Simulation summary

Compound  Space group  measured  Theory  Volume [Å³/atom]
orthorhombic In2Al2NAs3  #25  -  r2SCAN  22
trigonal Ag5Cu  #164  -  EAM (force field)  16
orthorhombic iron diantimonide (FeSb2)  #58  volume = 20.32 Å³/atom (diffraction)  PET-OMat-S (machine-learned potential)  20
monoclinic Mg2CdZnS3Te  #6  -  PET-MAD-S 1.6 (machine-learned potential)  25